How well do first-principles methods describe KNb4O5F (P4/mmm)?

Lattice constant a: calculated: r²SCAN 4.161 Å | lab: 4.155 Å (X-ray diffraction)
Volume: calculated: GGA-PBEsol 12.99 Å³/atom; r²SCAN 13.2 Å³/atom; the RPA on the volume (on r2SCAN's orbitals) 13.14 Å³/atom; GGA-PBE 13.48 Å³/atom; PET-OMat-S (machine-learned potential) 13.68 Å³/atom; WC 13.05 Å³/atom; SevenNet-l3i5 (machine-learned potential) 13.72 Å³/atom | lab: 13.15 Å³/atom (diffraction)
Lattice constant c: calculated: r²SCAN 8.374 Å | lab: 8.377 Å (X-ray diffraction)